zinc(II) oxide (ZnO) (space group I4/m, #87) by DFT-PBEsol -> average volume per atom 14 Å³ per atom [measured: ZnO (P63mc): volume = 11.90 Å³/atom (298 K, diffraction)]
L12 SnNi₃ (space group Pm3̄m, #221), under biaxial strain of +0.5% in the (001) plane by SevenNet-l3i5 (machine-learned potential) -> average volume per atom 13 Å³ per atom [measured: unstrained SnNi3 (Pm-3m): volume = 13.03 Å³/atom (diffraction)]
Ni₃Pd₃Fe₂ (space group Pmmm, #47), under biaxial strain of -2% in the (001) plane by DFT-PBEsol -> average volume per atom 12 Å³ per atom
CoSr₂N₂O₈ (space group C2/m, #12), external pressure of 2 GPa by DFT-PBEsol (remark: doubtful) -> average volume per atom 12 Å³ per atom
TiMoS4 (space group P-6m2), +1% biaxial strain in the (0001) plane by GFN1-xTB (tight binding) (remark: doubtful: it relaxed to a cell whose proportions differ from the given one's by over 8%) -> average volume per atom 18 Å³ per atom
manganese monosulfide (MnS) (space group R3̄m, #166) by SevenNet-l3i5 (machine-learned potential) -> average volume per atom 17 Å³ per atom [measured: MnS (F-43m): volume = 21.95 Å³/atom (diffraction)]
Hg₂CdZn₃S₆ (space group P1, #1) by DFT-PBEsol -> average volume per atom 22 Å³ per atom
Ag₂Au₅Zr (space group I4/mmm, #139) by DFT-PBEsol -> average volume per atom 17 Å³ per atom
Y₂InSc₄N₇ (space group R3̄m, #166), external pressure of 4.5 GPa by DFT-PBEsol -> average volume per atom 12 Å³ per atom
WMoPt2 (space group P4/mmm) by DFT-r2SCAN -> average volume per atom 15 Å³ per atom
Sn₄CoPd₂ (space group C2/m, #12) by MACE-MPA-0 (machine-learned potential) -> average volume per atom 20 Å³ per atom
CdPd₇ (space group Fm3̄m, #225), under biaxial strain of -2.4% in the (110) plane by DFT-PBEsol -> average volume per atom 15 Å³ per atom
hexagonal Al₄SiC₄, +1% [0001] uniaxial strain by DFT-HSE06 -> average volume per atom 11 Å³ per atom [measured: unstrained Al4SiC4 (P63mc): volume = 11.20 Å³/atom (298 K, diffraction)]
ZnAu₅Ba (space group I4̄m2, #119) by DFT-r2SCAN -> average volume per atom 21 Å³ per atom
TaCoSe5 (space group Cmcm) by rVV10 -> average volume per atom 22 Å³ per atom
Mn₅TiGe₂ (space group P4̄m2, #115), external pressure of 12 GPa by DFT-r2SCAN (remark: doubtful) -> average volume per atom 12 Å³ per atom